Simulation summary

Ni5SnAs2 (Immm), (001) face, 5.6 Å film | DFT (r2SCAN) | specific surface energy: 1.30 J/m2
Ca2CoIn8 (P4/mmm), neutral In interstitial, 33-atom cell | DFT (LDA) | mean density of states in a window of roughly ±0.4 eV centred on EF: 0.512 states/eV per atom
In6N3PAs2 (P31m), (10-10) face, 11.5 Å film | hybrid DFT (HSE06) (remark: doubtful: it includes the strain energy of another functional's geometry) | specific surface energy: 0.11 J/m2
Cu3Au-type MnPt3, Ir on the Pt site (IrPt), 16.7% Ir | OFR2 | mean density of states in a window of roughly ±0.4 eV centred on EF: 0.834 states/eV per atom | spin polarization near the Fermi level: 35.07 % | total spin magnetic moment of the cell: 7.984 μB | max. atomic spin moment ms: 3.732 μB
ordered PtS0.75Se1.25, N on the Se site (NSe) (site 4 of 5) in a sheet, 20% N | DFT-PBEsol | mean density of states in a window of roughly ±0.4 eV centred on EF: 0.197 states/eV per atom
RuRh2Co (R-3m), (11-20) face, 6.6 Å film | DFT (r2SCAN) | mean density of states in a window of roughly ±0.2 eV centred on EF: 1.112 states/eV per atom | spin polarization near the Fermi level: -13.43 % | max. atomic spin moment ms: 2.222 μB
Sr3MnSnO7 (I4mm) | PBEsol+DMFT (remark: not the ground state) | largest screened d-shell local moment in the paramagnetic phase: 2.983 μB | highest instantaneous on-site magnetic moment of the d electrons: 3.185 μB
BaYPd2Ga2 (P-3m1), (11-20) face, 9.0 Å film | DFT-PBEsol | specific surface energy: 1.05 J/m2
Na2NiVF7 (Imma), neutral V vacancy, 44-atom cell | DFT (r2SCAN) (remark: not the ground state) | max. atomic spin moment ms: 1.679 μB
TaSn2S3Se3 (P3m1), Br on the Se site (BrSe) (site 1 of 3), 8.33% Br | r2SCAN+rVV10 | mean density of states in a window of roughly ±0.4 eV centred on EF: 0.329 states/eV per atom
BaSr2Ti3O9 (P4/mmm), N on the O site (NO) (site 4 of 4), 11.1% N | DFT (LDA) | total spin magnetic moment of the cell: 1 μB | max. atomic spin moment ms: 0.617 μB
Ca2CoTeO6 (P2_1/c), Sr on the Ca site (SrCa), 1 in 8 | r2SCAN+rVV10 (remark: doubtful: it includes the strain energy of another functional's geometry) | ΔE_sub: 0.25 eV
Mg6Y2Zr (P6/mmm) | r2SCAN+rVV10 (remark: doubtful: it includes the strain energy of another functional's geometry) | E_form: -0.01 eV per atom
KLiZnTe2 (C2/m) | DFT (LDA) | calculated direct band gap: 1.430 eV
Ca2BiF (P2_1/c), (110) face, 10.6 Å film | hybrid DFT (HSE06) | CBM depth below vacuum: 2.90 eV
beta-PbO2, (100) face, 7.5 Å film | PET-OMat-S (machine-learned potential) | specific surface energy: 0.68 J/m2
BiSb3Te6 (Imm2), (100) face, 4.3 Å film | DFT (r2SCAN) | specific surface energy: 0.13 J/m2
Sr2Cu (Pnma), (010) face, 6.4 Å film | DFT (r2SCAN) | specific surface energy: 0.55 J/m2
CuGaW2O8 (C2/c), Sn substituting for Ga, 1 in 4 | DFT-PBEsol | ΔE_sub: 1.73 eV
GdFe2B2 (I4/mmm), (100) face, 7.2 Å film | DFT-PBEsol | specific surface energy: 2.60 J/m2
YRu2Ga2B (P4/mmm), Pt substituting for Ru, 1 in 8 | BLYP (remark: doubtful: it includes the strain energy of another functional's geometry) | ΔE_sub: 0.05 eV
Ag3SiTe4 (I-42m), (100) face, 15.4 Å film | hybrid DFT (HSE06) | calculated E_gap: 0.00 eV
chalcopyrite CuBS2, Hg on the Cu site (HgCu), 1 in 8 | hybrid DFT (HSE06) | calculated max. energy gap near EF: 2.240 eV | calculated energy gap between occupied and unoccupied states: 0.000 eV; vs experiment: CuBS2 (I-42d): optical gap = 3.61 eV (at an unstated temperature, by diffuse reflectance, on a powder)
Nb4W2Mo3 (P-3m1) | v2-sregTM (remark: doubtful: the average over energy may be far from the value at the Fermi level itself, and can even change the other way) | mean density of states in a window of roughly ±0.4 eV centred on EF: 0.587 states/eV per atom